- CaMg2Bi2 in P-3m1: HSE06 computed smallest direct gap 1.07 eV, computed band gap with SOC 0.45 eV
- tetragonal Ge2BP in I-42d, no. 122: HSE06 computed smallest direct gap 1.14 eV, computed band gap with SOC 0.97 eV
- tetragonal MgSb2O6 in P4_2/mnm, no. 136: HSE06 computed smallest direct gap 3.20 eV [expt.: band gap = 4.05 eV (powder, UV-vis diffuse reflectance)]
- Ti3SnO8 in P2/m: r²SCAN computed smallest direct gap 2.26 eV
- Sr2MnZrO6 in Fm-3m: HSE06 computed smallest direct gap 3.47 eV, calculated density 5.64 g/cm³, decomposition energy ΔEd (compound minus competing phases) 2 meV per atom
- rhombohedral As2Se3 in R-3m, no. 166: r2SCAN+D4 computed smallest direct gap 0.63 eV [expt.: As2Se3 (phase not stated): smallest direct gap = 2.0 eV (single crystal, 300 K, optical absorption)]
- Hg2CdTe3 in Imm2: HSE06 computed smallest direct gap 0.47 eV, computed band gap with SOC 0.17 eV
- triclinic Ba8SrAu4ZrO16 in P1, no. 1: HSE06 computed smallest direct gap 3.00 eV
- Bi4O4S3 in Amm2: HSE06 computed smallest direct gap 2.38 eV
- Ag2GeTe2Se in Cmc21: HSE06 computed smallest direct gap 0.71 eV
- rhombohedral CaMg6O(AsO4)4 in R-3m, no. 166: r²SCAN computed smallest direct gap 2.42 eV
- trigonal BaTiV2O8 in P-3m1, no. 164: HSE06 computed smallest direct gap 3.76 eV
- rosiaite-type SrSb2O6: HSE06 computed smallest direct gap 5.02 eV
- Ba3NF3 in P21/m: HSE06 computed smallest direct gap 2.63 eV, computed band gap with SOC 2.27 eV
- LiAlS2 in Pna21: HSE06 computed smallest direct gap 5.43 eV
- diopside (CaMgSi2O6) in C2/c, no. 15: HSE06 computed smallest direct gap 7.03 eV